First-principles data

Compound; Space group; Method; Calculated band gap [eV]; measured
FrMo3O8; P-3m1; DFT-r2SCAN; 0.94; -
scheelite-type hafnium germanate; -; GW (G0W0@r2SCAN); 6.86; -
RbSr2Br5; I4/mcm; DFT-HSE06; 5.65; -
IrB3S3; R-3; DFT-HSE06; 2.65; -
NaCuMnSe2; P63mc; DFT-r2SCAN; 0.95; -
CsLi3Cl4; Cmcm; DFT-r2SCAN; 6.18; -
rubidium cyanate; Ama2; DD-r2SCANH with spin-orbit coupling; 8.68; -
Ca3InTeI5; R3m; DFT-HSE06; 2.53; -
β-potassium carbonate; -; r2SCAN0; 6.86; -
rocksalt cesium iodide; -; DFT-HSE06; 4.84; CsI (Pm-3m): band gap = 6.14 eV (9 K, three-photon spectroscopy)
α-vanadium pentoxide; Pmmn; DFT-PBEsol; 1.82; optical gap = 2.3 eV (orthorhombic layered (Pmmn), single crystal, 300 K, transmission EELS)
CeAuAl3; I4mm; DFT-r2SCAN; 0.00; band gap = 0 eV (tetragonal BaNiSn3 type, metallic, no gap)
Sb2SeBr; R-3m; DFT-HSE06; 0.21; -
NaHfON; R3m; DFT-HSE06; 4.79; -
LiTiVO4; Imma; DFT-HSE06; 2.14; -
lithium tetraborate; I41cd; DD-r2SCANH; 10.22; optical gap = 7.3 eV (absorption edge)
Mg3Br4Cl2; C2/c; DFT-HSE06; 5.89; -
vacancy-ordered double perovskite rubidium hexachlorozirconate; -; DFT-r2SCAN; 4.01; -
Cs2CaSnBr6; P21/c; DD-r2SCANH with spin-orbit coupling; 4.97; -
LaRh; Cmcm; DFT-r2SCAN; 0.00; -
Cs12Ag6F19; P1; DFT-HSE06; 1.88; -
Tl2NbOF5; I4mm; DFT-HSE06; 4.79; -
Bi(OH)2F; P21/m; DFT-HSE06; 4.86; -
NiAs-type chromium(II) selenide; P63/mmc; DFT-HSE06; 0.00; -